crystal & space group & system & method & remark & result & measured \\
\hline
monoclinic Cd$_2$Zn$_4$S$_3$TeSe$_2$ & Cm, No. 8 & - & MACE-MPA-0 (machine-learned potential) & - & transverse elastic wave velocity in the polycrystal 2.014 km s⁻¹; Debye temperature from elastic wave velocities 230.6 K & - \\
CaAlSi & - & (11$\bar{2}$0)-oriented film, film thickness ~10 Å, plane indexed on the ordered lattice, Cd replacing the outermost Ca atoms & PBE+D4 & - & electron work function 4.7 eV & - \\
alpha-quartz SiO2 & P3221 & (0001) surface, 7.3 Å film & HSE06@PBE & - & electron affinity χ 4.2 eV & SiO2 (amorphous): electron affinity 0.9 eV (300 K, approximate) \\
tetragonal Sc$_4$InN$_5$ & I4/mmm, No. 139 & In-site Zn ($\mathrm{Zn_{In}}$), 1 out of 5 & GGA-PBE & - & lattice constant a 3.204 Å; unit cell dimension c 22.92 Å; average distance from the dopant site to its 6 nearest neighbors 2.295 Å; lattice volume change on a per-atom basis -0.819 % & - \\
L10 NiFe & P4/mmm & (101) surface, 8.1 Å film & PET-OMat-S (machine-learned potential) & - & specific surface energy 2.1 J/m² & - \\
tetragonal Na$_3$AsS$_4$ & P$\bar{4}$2$_1$c, No. 114 & (001) face, d$_{slab}$ = 7.2 Å & GGA-PBEsol & - & theoretical VBM–CBM gap 2.1 eV & - \\
tetragonal Li$_2$Sn$_5$ & P4/mbm, No. 127 & (100) face, d$_{slab}$ = 10.2 Å & r²SCAN & - & DOS within ~0.2 eV of E$_F$ 0.475 states/eV per atom & - \\
Cd2SnO4 & Pbam & (010) surface, 14.9 Å film & LDA & - & theoretical VBM–CBM gap 0.5 eV & - \\
defect chalcopyrite ZnGa2Se4 & I-4 & - & MACE-MPA-0 (machine-learned potential) & - & enthalpy of formation -0.7 eV atom⁻¹ & - \\
ZrTiSe4 & - & Nb substituting for Ti in a sheet, 16.7% Nb & GGA-PBE & - & electron work function 5.2 eV & - \\
monoclinic Na$_2$Ga$_2$Se$_3$ & C2/m, No. 12 & Se-site Cl ($\mathrm{Cl_{Se}}$) (site 1 of 2), 1 out of 12 & GGA-PBE & doubtful: the moment doesn't fit the electron count, so bands are partly filled on this k-mesh & net μ$_{spin}$ per cell 0.875 μ_B; highest spin moment of any atom 0.145 μ_B & - \\
tetragonal SiS$_2$ & I$\bar{4}$2d, No. 122 & - & GGA-PBEsol & - & enthalpy of formation -0.7 eV atom⁻¹ & SiS2 (Ibam): formation enthalpy -250.6 kJ/mol (298 K) \\
cubic CaCl$_2$ & Fm$\bar{3}$m, No. 225 & - & GGA-PBEsol & - & enthalpy of formation -2.4 eV atom⁻¹ & CaCl2 (Pnnm): formation enthalpy -795.1 kJ/mol (298 K, Kubaschewski thermochemical tables) \\
ScZnAlO4 & R3m & neutral O vacancy (next to 1 Al and 3 Zn), under -3% of biaxial strain in the (0001) plane (on the ordered crystal's own axes), 28-atom cell & HSE06+D3(BJ) & - & theoretical widest DOS gap near the Fermi level E$_F$ 3.848 eV; theoretical highest occupied to lowest unoccupied eigenvalue gap 3.848 eV & - \\
ZrTi4N5 & C2/m & Pb substituting for Ti (site 2 of 2), 1 in 12 & r2SCAN+rVV10 & - & DOS within ~0.4 eV of E$_F$ 0.383 states/eV per atom & - \\
cubic Sn$_3$SiC$_4$ & P$\bar{4}$3m, No. 215 & neutral H interstitial ($\mathrm{H_{i}}$), 32-atom supercell, elemental reference states & r2SCAN+rVV10 & doubtful: it includes the strain energy of another functional's geometry & E$_{form}$ 2.4 eV & - \\
hexagonal Ta$_3$WN$_4$ & P$\bar{6}$m2, No. 187 & Ta-site vanadium (site 2 of 2), 1 out of 12 & r²SCAN & - & lattice constant a 2.918 Å; unit cell dimension c 11.45 Å; average distance from the dopant site to its 6 nearest neighbors 2.199 Å; lattice volume change on a per-atom basis -1.139 % & - \\
PtPb & P63/mmc & (11-20) surface, 4.3 Å film & GGA-PBEsol & - & DOS within ~0.4 eV of E$_F$ 0.423 states/eV per atom & - \\
monoclinic Si$_2$GeN$_4$ & P2$_1$/m, No. 11 & - & HSE & doubtful: it includes the strain energy of another functional's geometry & E$_{mix}$ (ref. Si$_3$N$_4$ and Ge$_3$N$_4$, both P63/m) 8.346 meV/atom & - \\
ZrMoN2 & P-6m2 & neutral C interstitial, 32-atom cell & GGA-PBE & - & max. displacement of host atoms 0.839 Å & - \\
trigonal ScGaAlN$_3$ & P3m1, No. 156 & neutral Ga-on-Sc antisite defect ($\mathrm{Ga_{Sc}}$), supercell size: 24 atoms & HSE & - & theoretical widest DOS gap near the Fermi level E$_F$ 2.338 eV; theoretical highest occupied to lowest unoccupied eigenvalue gap 2.338 eV & - \\
orthorhombic Ta$_2$O$_5$ & Cmmm, No. 65 & neutral O-site vacancy ($\mathrm{V_{O}}$) (site 2 of 3), supercell size: 28 atoms & GGA-PBE & - & average outward relaxation of the first-neighbor shell around the defect -0.018 Å; max. displacement of host atoms 0.125 Å & - \\
monoclinic MnCu$_5$ & P2/m, No. 10 & (001) face, d$_{slab}$ = 6.3 Å & GGA-PBEsol & doubtful: it includes the strain energy of another functional's geometry & specific surface energy 1.9 J/m² & - \\
monoclinic WP$_2$ & - & (100) face, d$_{slab}$ = 11.1 Å & GGA-PBEsol & - & specific surface energy 1.8 J/m² & - \\
BiSbTe3 & C2/m & sheet, 1 layer & PBE0@PBE & - & ionization potential 5.6 eV & - \\
monoclinic Ta$_2$Pt$_2$S$_5$ClSe$_2$ & Cm, No. 8 & dopants on nearby sites & LDA & doubtful: it includes the strain energy of another functional's geometry & pair binding energy (negative = bound) -1.160 eV & - \\
monoclinic ZnTiMoO$_6$ & Cm, No. 8 & (010) face, d$_{slab}$ = 5.5 Å & LDA & - & ionization potential 7.5 eV & - \\
IrCo2 & P-3m1 & - & MACE-MPA-0 (machine-learned potential) & without LO-TO splitting & highest optical phonon frequency at Γ 236 cm^-1 & - \\
orthorhombic TiCoSi & Pnma, No. 62 & (100) face, d$_{slab}$ = 6.1 Å & r²SCAN & - & DOS within ~0.2 eV of E$_F$ 0.850 states/eV per atom & - \\
WC-type MoP & - & - & GGA-PBEsol & - & DOS within ~0.2 eV of E$_F$ 0.384 states/eV per atom; average Fermi velocity 6.309 10⁵ m/s & - \\
monoclinic Zr$_2$CoP & P2$_1$/m, No. 11 & (010) face, d$_{slab}$ = 5.5 Å & GGA-PBE & - & DOS within ~0.2 eV of E$_F$ 1.025 states/eV per atom & - \\
rhombohedral TlGaTeS & R3m, No. 160 & 2D sheet, thickness of 2 layers & PBEsol+D3(BJ)-ATM & - & electron work function 4.4 eV & - \\